Computed values

r²SCAN run on rhombohedral Y₄AgHg₂In (space group R3̄m) finished: atomic volume = 25 Å³/atom
PBE run on monoclinic SnHfGeSiO₈ (space group P2) finished: atomic volume = 11 Å³/atom
r²SCAN run on trigonal Zn₂SSe (space group P3m1) finished: atomic volume = 21 Å³/atom
SevenNet-l3i5+D3(BJ) (machine-learned potential) run on orthorhombic YInAl₂O₆ (space group Imm2) finished: atomic volume = 10 Å³/atom
SevenNet-0 (machine-learned potential) run on tetragonal MoWO₆ (space group P4mm) finished: atomic volume = 15 Å³/atom
PBEsol run on cubic Cu₃Ni (space group Pm3̄m) finished: atomic volume = 11 Å³/atom
MACE-MPA-0+D3(BJ) (machine-learned potential) run on Hf4TiSnS12 (space group P-1) finished: atomic volume = 21 Å³/atom
PBE run on rhombohedral In₄AlGa₃As₄Sb₄ (space group R3m) finished: atomic volume = 30 Å³/atom
PBEsol run on rhombohedral GaAlN₂ (space group R3m) finished: atomic volume = 11 Å³/atom
rigid-ion Morse (force field) run on tetragonal Ba₆SiGeO₁₀ (space group I4̄2m) finished: atomic volume = 17 Å³/atom
PBE run on orthorhombic Nb₂Al₅Ga (space group C222) finished: atomic volume = 16 Å³/atom
SevenNet-0 (machine-learned potential) run on rhombohedral LaCo₂Ge (space group R3̄m) finished: atomic volume = 18 Å³/atom
PBE+D3(BJ) run on monoclinic Bi₄Se₃SCl₄ (space group Pm) finished: atomic volume = 27 Å³/atom
LDA run on Mg3ZnCd4S8 (space group Pm) finished: atomic volume = 23 Å³/atom
PBEsol run on Y2AlSi2 (space group Immm) finished: atomic volume = 20 Å³/atom [experimental value: volume 20.17 Å³/atom (diffraction)]
PBE run on CdZn2O3 (space group P3m1) finished: atomic volume = 14 Å³/atom